Simulation summary

Within PBE, β-NaFeO2-type ZnGeN2 (-1% (100) biaxial strain) is found to have a lattice constant a of 5.555 angstrom, a b lattice parameter of 6.434 angstrom, a c of 5.201 angstrom, a mass per unit volume of 5.932 g/cm3, an average nearest-neighbor distance of 1.917 angstrom and a shortest N–X distance (X in the first shell) of 1.874 angstrom. When ZnGeN2 (Pna21) is measured, a = 5.467, b = 6.446, c = 5.191 Å (powder XRD, on the paper's own axes).
rhombohedral Hf3Zr2N5 (space group R-3m) (-1.5% (0001) biaxial strain) was studied in PBE, where its lattice constant a equals 3.174 angstrom, its c equals 40.10 angstrom, its mass per unit volume equals 11.22 g/cm3, its average nearest-neighbor distance equals 2.247 angstrom, its shortest Hf–X distance (X in the first shell) equals 2.222 angstrom and its longest Hf bond length in the first coordination shell equals 2.271 angstrom.
Within PBEsol, cubic Mg3CdS4 (space group P-43m) (-3% (111) biaxial strain) is found to have a lattice constant a of 5.629 angstrom, a mass per unit volume of 2.925 g/cm3, an average nearest-neighbor distance of 2.424 angstrom, a shortest Mg–X distance (X in the first shell) of 2.413 angstrom, a longest Mg bond length in the first coordination shell of 2.435 angstrom and an ε_⊥ (normal to the (111) plane) of 2.582 %.
Within PBE, scheelite LaNbO4 (+1.5% (001) biaxial strain) is found to have a lattice constant a of 5.514 angstrom, a c of 11.59 angstrom, a mass per unit volume of 5.578 g/cm3, an average nearest-neighbor distance of 1.986 angstrom, a shortest Nb–X distance (X in the first shell) of 1.879 angstrom and a longest Nb bond length in the first coordination shell of 1.879 angstrom. Experiment gives unstrained LaNbO4 (monoclinic, C2/c) a density of 5.906 g/cm³ (powder, X-ray density, XRD unit cell).
L10 CoPt (spin polarization neglected) was studied in PBE, where its lattice constant a equals 2.682 angstrom, its c equals 3.629 angstrom, its mass per unit volume equals 16.16 g/cm3 and its average nearest-neighbor distance equals 2.625 angstrom. Experiment gives CoPt (P4/mmm) a = 2.691, c = 3.684 Å (diffraction). Experiment gives CoPt (phase not stated) a density of 15.7 g/cm³ (X-ray density).
trigonal W2S3Se (space group P-3m1) (P-3m1 ordering, 20% unlike pairs) was studied in r2SCAN+D3(BJ), where its lattice constant a equals 3.200 angstrom, its c equals 25.14 angstrom, its mass per unit volume equals 8.088 g/cm3 and its average nearest-neighbor distance equals 2.427 angstrom.
Within r2SCAN+rVV10, TaSi3C2Ge2 (space group P3m1) is found to have a lattice constant a of 2.999 angstrom, a c of 15.21 angstrom, a mass per unit volume of 6.090 g/cm3 and an average nearest-neighbor distance of 2.124 angstrom.
MnNi2SnS6 (space group Cm) (+1.5% biaxial strain in the (001) plane) was studied in rev-vdW-DF2, where its lattice constant a equals 6.291 angstrom, its b lattice parameter equals 10.74 angstrom, its c equals 5.794 angstrom, its mass per unit volume equals 4.639 g/cm3, its average nearest-neighbor distance equals 2.223 angstrom and its shortest S–X distance (X in the first shell) equals 2.079 angstrom.
hcp Mg (space group P6_3/mmc) (pressurized to 4 GPa) was studied in r²SCAN, where its lattice constant a equals 3.086 angstrom, its c equals 5.001 angstrom, its mass per unit volume equals 1.957 g/cm3, its average nearest-neighbor distance equals 3.070 angstrom, its shortest Mg–X distance (X in the first shell) equals 3.070 angstrom and its longest Mg bond length in the first coordination shell equals 3.086 angstrom. Experiment gives Mg (P63/mmc) at ambient pressure a density of 1.738 g/cm³ (at STP). Experiment gives Mg (hcp, P63/mmc) at ambient pressure a = 3.209, c = 5.209 Å (300 K).
GeBi2Sb2Te7 (space group P-3m1) (-3% uniaxial strain along [11-20]) was studied in rev-vdW-DF2, where its lattice constant a equals 4.335 angstrom, its c equals 24.15 angstrom, its mass per unit volume equals 7.010 g/cm3, its average nearest-neighbor distance equals 3.041 angstrom, its shortest Sb–X distance (X in the first shell) equals 3.010 angstrom and its longest Sb bond length in the first coordination shell equals 3.194 angstrom.
Nb2CN (space group P-3m1) (P-3m1 order with 8% unlike pairs) was studied in PBEsol, where its lattice constant a equals 3.019 angstrom, its c equals 16.25 angstrom, its mass per unit volume equals 8.224 g/cm3 and its average nearest-neighbor distance equals 2.184 angstrom.
tetragonal MoGeO4 (space group I-4m2) (pressurized to 6 GPa) was studied in PBEsol, where its lattice constant a equals 3.750 angstrom, its c equals 9.718 angstrom, its mass per unit volume equals 5.651 g/cm3, its average nearest-neighbor distance equals 1.915 angstrom and its average distance from the Mo site to its 6 nearest neighbors equals 1.970 angstrom.